With HSE06+D3(BJ), we obtain for C$_{6}$F$_{8}$O$_{4}$ [P$\bar{1}$] (pressurized to 1.5 GPa) a calculated band gap E$_{g}$ of 4.38 eV.
Calculations on Co$_{4}$Pt$_{4}$Fe [I4/mmm] with PBEsol+DMFT yield a calculated band gap E$_{g}$ of 0.00 eV.
Calculations on AuCu$_{3}$Rh$_{2}$La$_{4}$ [Cm] (+2% equibiaxial strain in (001), other strain components zero) with r2SCAN yield a calculated band gap E$_{g}$ of 0.00 eV.
Calculations on Co$_{2}$MnGe [Fm$\bar{3}$m] (ε$_{biax}$ = -1.5% in the (001) plane) with MS-PBEl yield a calculated band gap E$_{g}$ of 0.00 eV. Experiment gives unstrained Co2MnGe (L21 Heusler, Fm-3m) a band gap of 0 eV (metallic, no gap).